First-principles data

1. NbTaTiC₃ [P-3m1, #164], P-3m1 atomic arrangement with 33% mixed pairs: SevenNet-0 (machine-learned potential) VRH shear modulus G 131.5 GPa, Young's modulus E in the Hill approximation 341.0 GPa, stiffness matrix element C11 447.5 GPa, stiffness matrix element C12 181.5 GPa, stiffness matrix element C13 212.6 GPa, stiffness matrix element C33 404.5 GPa
2. zirconium orthogermanate [C2/m, #12]: GGA-PBEsol (remark: without LO-TO splitting) ω_max(Γ) 898 cm-1; vs expt.: ZrGeO4 (I41/a): highest zone-centre phonon 802 cm⁻¹ (powder, Raman spectroscopy)